DFT results

DFT-PBE gives WAlN2 (P3m1) an average DOS within approximately ±0.4 eV of the Fermi level of 0.552 states/eV per atom. DFT-PBEsol gives Pb2Sn2TeSSe2 (P4/mmm) (2 + 2 superlattice) a mean atomic volume of 28 Å^3/atom. As measured, NbN (Fm-3m) has a band gap of 0 eV (a metal, no gap). DFT-PBE gives WC-type niobium nitride (P-6m2) a theoretical band gap of 0.0 eV. PBE+D3(BJ) gives CaMgCd2Cl8 (P21/m) (2 + 2 superlattice) a Mg–neighbour distance averaged over the 6 closest atoms of 2.550 Å and a Ca–neighbour distance averaged over the 6 closest atoms of 2.706 Å.